Computed values

Compound; Symmetry; Case; Method; Remark; Result; expt.
SnPb2SiGe4; Amm2, No. 38; neutral silicon vacancy, 32-atom cell, from the pure elements; PBE; -; ΔE_f 1.25 eV; -
Ti; -; (10-10)-oriented film, about 13 Å thick; PBEsol; -; electronic DOS in a window of about ±0.2 eV centered on the Fermi energy 1.252 states/eV per atom; -
anatase-type ZrO2 (110); -; 7.1 Å film; LDA; -; surface energy γ 1.91 J/m2; ZrO2 (monoclinic, P21/c): mean surface energy = 2.9 J/m² (surface enthalpy, hydrated surface, averaged over facets, calorimetry on nanoparticles)
WMoSi4 (110); Cmme, No. 67; 5.9 Å film; PET-OMAD-S (machine-learned potential); -; surface energy γ 2.70 J/m2; -
HfTi2V2N5 (001); Immm, No. 71; 22.4 Å film; PBE; doubtful: it includes the strain energy of another functional's geometry; surface energy γ 2.57 J/m2; -
KH2N; P42/ncm; (100) surface, 7.4 Å film; PBEsol; -; VBM depth below vacuum 3.24 eV; -
ZrWS4; P-6m2, No. 187; -; PBE+D3(BJ); doubtful; electronic DOS in a window of about ±0.4 eV centered on the Fermi energy 0.183 states/eV per atom; -
Mg4SeSTe2; Pm, No. 6; -; WC; doubtful: it includes the strain energy of another functional's geometry; E_f -1.06 eV atom⁻¹; -
ZrTaN2; P-6m2, No. 187; hafnium-on-zirconium substitution, 1 in 9; PET-MAD-S 1.6 (machine-learned potential); -; substitutional energy 0.08 eV; -
Hf2Zr3CN4; Cm, No. 8; neutral nitrogen vacancy (site 2 of 4), 30-atom cell; PBEsol; -; electronic DOS in a window of about ±0.4 eV centered on the Fermi energy 0.290 states/eV per atom; -
clinoenstatite-type MgGeO3 (001); -; 5.1 Å film; PBEsol; -; EA 3.60 eV; -
Hf3Ti2MoN6; P-62m; -; rSCAN; -; electronic DOS in a window of about ±0.4 eV centered on the Fermi energy 0.336 states/eV per atom; -
Ge; C2/m; -; Tersoff (force field); -; V/N 24.0 Å³/atom; Ge (Fd-3m): volume = 22.64 Å³/atom (298 K, diffraction)
Ta3N5 (001); Cmcm, No. 63; 10.2 Å film; PBEsol; -; VBM depth below vacuum 4.77 eV; Ta3N5 (orthorhombic, Cmcm): ionisation energy = 6.2 eV (nanostructure, UPS)
Sr2OS; R-3m; (11-20) surface, 7.8 Å film; PBE; -; VBM depth below vacuum 4.16 eV; -
MoO3; P4/nmm, No. 129; -; AM05; -; calculated bandgap 0.00 eV; MoO3 (Pnma): band gap = 2.9 eV (crystalline)
WMo4; I4/m; -; RPBE; -; electronic DOS in a window of about ±0.2 eV centered on the Fermi energy 0.558 states/eV per atom; -
Zn2AsBr; R3m; (11-20) surface, 6.1 Å film; LDA; -; surface energy γ 0.37 J/m2; -
HfSiC2; P3m1, No. 156; -; WC; -; CBM effective mass 0.32 mₑ; -
NaYS2; R-3m; (11-20) surface, 4.0 Å film; PBE; -; calculated bandgap 3.13 eV; NaYS2 (R-3m): band gap = 4.01 eV (doped, band edge in photoluminescence excitation)
Ba2SnTiO6; Amm2, No. 38; neutral oxygen vacancy (next to 1 Sn and 1 Ti), 30-atom cell, from the pure elements; PBEsol; -; ΔE_f 4.23 eV; -
CoRhAl; P3m1, No. 156; -; PBEsol; -; "electronic DOS in a window of about ±0.2 eV centered on the Fermi energy 0.881 states/eV per atom; Fermi-surface average of v_F 2.944 10⁵ m/s; near-E_F spin polarization -35.57 %; maximum atom-resolved spin moment 0.990 μB"; -
IrCoSi2 (100); P21, No. 4; 9.1 Å film; PBEsol; -; "mean distance to the closest neighbouring atom 2.312 angstrom; film thickness (nucleus to nucleus) 8.123 angstrom; shortest nearest-neighbor distance 2.264 angstrom"; -
Cu3Al; P21/m, No. 11; neutral copper vacancy (next to 5 Al and 7 Cu), 32-atom cell, Cu-rich; PBEsol; -; ΔE_f 0.97 eV; -
TaWSi4; C2/m; Nb substituting for W, 25% Nb; r2SCAN; -; electronic DOS in a window of about ±0.4 eV centered on the Fermi energy 0.233 states/eV per atom; -
B20 CoSi (001); P213, No. 198; 8.9 Å film; LDA; -; vacuum work function 4.75 eV; CoSi (P213): work function = 4.87 eV (polycrystal)
InGaAl2O6; R3, No. 146; neutral antisite gallium on the indium sublattice, 40-atom cell; HSE06@PBE; -; "calculated largest energy gap near the Fermi level 4.927 eV; calculated gap between the highest occupied and lowest unoccupied levels 4.927 eV"; -
CSi3; Pm; neutral O interstitial, 24-atom cell; RPBE; -; electronic DOS in a window of about ±0.4 eV centered on the Fermi energy 0.162 states/eV per atom; -
ThSiO4; I41/amd; (110) surface, 10.1 Å film; HSE06; -; calculated bandgap 5.81 eV; -
Au2SO4; Fddd, No. 70; -; HSE06; -; calculated minimum vertical band gap 2.588 eV; -
Cd3F2Br4 (100); I4/mmm, No. 139; 12.2 Å film; PBE; -; "mean distance to the closest neighbouring atom 2.443 angstrom; film thickness (nucleus to nucleus) 11.93 angstrom; shortest nearest-neighbor distance 2.076 angstrom"; -
YPtBi; F-43m; Ag substituting for Bi, 1 in 8; SCAN; doubtful: it includes the strain energy of another functional's geometry; substitutional energy 2.07 eV; -